MACE-MPA-0 (machine-learned potential) gives AlFeMnV (F4̄3m, No. 216) a bulk elastic modulus of 188 GPa.
PET-OMat-S (machine-learned potential) predicts that GaMg₃N₃ (P6₃/mmc, No. 194) has a bulk elastic modulus of 91 GPa.
When MgH2 (P42/mnm) is measured, the bulk modulus is 43 GPa (give or take 2, at room temperature). GGA-PBEsol predicts that MgH₂ (Fm3̄m, No. 225) has a bulk elastic modulus of 62 GPa.
r²SCAN predicts that UK₂F₆ (P6̄2m, No. 189) has a bulk elastic modulus of 52 GPa.
GGA-PBEsol predicts that SnCs₂Cl₅Br (I4mm, No. 107) (at the lattice parameters of Cs₂GeCl₅Br) has a bulk elastic modulus of 15 GPa.
r²SCAN gives Ru₆Nb₂Ta₃Ni (P4mm, No. 99) a bulk elastic modulus of 248 GPa.
EAM (force field) predicts that PdPtCo₂ (Pmmm, No. 47) has a bulk elastic modulus of 222 GPa.
PET-OMat-S (machine-learned potential) predicts that Pb₈S₅Se₃ (C2/m, No. 12) (C2/m ordering, 46% unlike pairs) has a bulk elastic modulus of 49 GPa.
r²SCAN gives ZnCa₂S₃ (P3̄m1, No. 164) a bulk elastic modulus of 71 GPa.
rVV10 gives HfNbZrS6 (R3) a bulk elastic modulus of 42 GPa.
PET-OMat-S (machine-learned potential) gives Co2Pt7 (Fmmm) a bulk elastic modulus of 215 GPa.
In experiments on LiO (P63/mmc), the bulk modulus is 94.77 GPa (powder, synchrotron XRD in a diamond anvil cell to 57 GPa). PBEsol+D3(BJ) gives hexagonal LiO a bulk elastic modulus of 85 GPa.
GGA-PBEsol gives CuTa (Pm3̄m, No. 221) a bulk elastic modulus of 205 GPa.
GGA-PBEsol gives GaInAg₂S₄ (P3̄m1, No. 164) a bulk elastic modulus of 66 GPa.
PET-OMat-S (machine-learned potential) predicts that Ti₃Te₄ (R3̄, No. 148) has a bulk elastic modulus of 29 GPa.
GGA-PBEsol predicts that HfAgGe2 (P4/nmm) has a bulk elastic modulus of 125 GPa.
GGA-PBEsol gives Fe4PtPdNi2 (Cmmm) (at 10 GPa) a bulk elastic modulus of 262 GPa.
PET-OMat-S (machine-learned potential) predicts that Ba3LaAg4 (P4/mmm) has a bulk elastic modulus of 26 GPa.
PET-OMat-S (machine-learned potential) gives Mn3Co4Ge (Cmcm) a bulk elastic modulus of 215 GPa.
r²SCAN predicts that Ag₆CaGe₂ (P4/mmm, No. 123) has a bulk elastic modulus of 83 GPa.
rVV10 gives NiCo₃Mn₄ (I4/mmm, No. 139) a bulk elastic modulus of 183 GPa.
PET-OMAD-S (machine-learned potential) gives Ga₃Ag₄InSr₂ (P4̄m2, No. 115) a bulk elastic modulus of 60 GPa.
PET-OMat-S (machine-learned potential) gives SnHgCu₂SSe₃ (Aem2, No. 39) a bulk elastic modulus of 52 GPa.
MACE-MPA-0 (machine-learned potential) predicts that NiCo₄Ru (P3m1, No. 156) has a bulk elastic modulus of 205 GPa.
MACE-MPA-0 (machine-learned potential) predicts that IrRuGa₂ (Fm3̄m, No. 225) has a bulk elastic modulus of 227 GPa.
r²SCAN predicts that Pd₂TiO₆ (P3̄1m, No. 162) has a bulk elastic modulus of 228 GPa.
GGA-PBEsol predicts that Y₂Si₂S₇ (C2/m, No. 12) has a bulk elastic modulus of 51 GPa.
SevenNet-0 (machine-learned potential) predicts that AlRuCrHf (F4̄3m, No. 216) has a bulk elastic modulus of 184 GPa.
MACE-MPA-0 (machine-learned potential) predicts that AlIn₂P₂As (Cm, No. 8) has a bulk elastic modulus of 73 GPa.
GFN1-xTB (tight binding) gives GaIn₄N₅ (I4/m, No. 87) a bulk elastic modulus of 118 GPa.
PET-OMAD-S+D3(BJ) (machine-learned potential) predicts that LuNa₃Cl₆ (R3̄, No. 148) has a bulk elastic modulus of 25 GPa.
rVV10 predicts that Mg4Se2I3Br (Cm) has a bulk elastic modulus of 27 GPa.